Calculations on Cs$_2$Cd$_2$SnTe$_4$ (cesium cadmium tin telluride) (C2/m, #12) with SevenNet-l3i5 (machine-learned potential) yield a V/N of 40.3 Å^3/atom.

Calculations on a neutral C vacancy (site 2 of 4) in HfTi5C3 (C2/m) (36-atom cell, from the pure elements) with HSE (remark: doubtful: it includes the strain energy of another functional's geometry) yield an E$_{form}$ of 2.68 eV.

Calculations on a free-standing 2D crystal of MoReS$_4$ (molybdenum rhenium sulfide) (Pm, #6) (1 monolayer) with r2SCAN+D3(BJ)-ATM yield a formation energy from the elements of -0.72 eV/atom.

Calculations on a (0001)-oriented surface of Ti$_2$TaMo$_2$ intermetallic (R$\bar{3}$m, #166) (4.6 Å thick) with r2SCAN+SOC yield an electron work function of 3.66 eV.

With MS1, we obtain for Ta substituting for Sn in rock-salt SnSe (Fm-3m) (1 in 16) (remark: doubtful: it includes the strain energy of another functional's geometry) a ΔE$_{sub}$ of 2.04 eV.

With r2SCAN-L, we obtain for Ba$_3$Ru$_2$NiO$_9$ (barium ruthenium nickel oxide) (P$\bar{3}$m1, #164) (remark: not the ground state) a maximum local spin moment of 1.905 Bohr magnetons.

Calculations on a neutral v$_\text{W}$ center (site 2 of 4) in VW$_7$ intermetallic (P4/mmm, #123) (supercell of 32 atoms, under vanadium-rich conditions) with GGA-PBEsol yield an E$_{form}$ of 4.12 eV.

Calculations on YPo (Fm$\bar{3}$m, #225) with r²SCAN yield a V/N of 31.8 Å^3/atom. Measurements on YPo (Fm-3m) find a volume of 30.53 Å³/atom (diffraction).

With HSE, we obtain for the (11-20) surface of Ga5P2Sb3 (R3m) (4.1 Å film) a computed band-gap energy of 1.98 eV. Measurements on GaP0.40Sb0.60 (alloy, zinc blende, F-43m) find a band gap of 1.04 eV (film, 300 K, spectroscopic ellipsometry).

With TM, we obtain for a (100)-oriented surface of D022-TiNi$_3$ (7.1 Å thick) an electron work function of 4.48 eV.

Calculations on a neutral C$_\text{B}$ center (next to 2 B and 1 C) in LuB$_2$C (Pbam, #55) (32-atom host supercell) with MS0 yield a density of states within about 0.4 eV of the Fermi energy of 0.178 states/eV per atom.

Calculations on a neutral Zn$_\text{Cu}$ center (next to 6 Cu, 5 La and 1 Zn) in La$_3$Cu$_8$Zn intermetallic (P3m1, #156) (36-atom host supercell) with HSE12s yield a density of states within about 0.4 eV of the Fermi energy of 0.457 states/eV per atom.

Calculations on a (110)-oriented surface of BaLa$_2$Zn$_3$ intermetallic (P4/mmm, #123) (10.7 Å thick) with r2SCAN+SOC yield a computed band-gap energy of 0.00 eV.

Calculations on a (101)-oriented surface of tetragonal HfO$_2$ (14.6 Å thick) with GGA-PBEsol yield a surface energy per unit area of 1.24 J m⁻².

With r²SCAN, we obtain for Hf$_{11}$TiN$_{16}$ (hafnium titanium nitride) (Pm, #6) a V/N of 11.9 Å^3/atom.

Calculations on SrCaTi$_2$F$_{12}$ (strontium calcium titanium fluoride) (R$\bar{3}$m, #166) with GGA-PBEsol yield a largest normal-mode wavenumber at the simulation cell's Brillouin-zone center of 627.1 cm-1.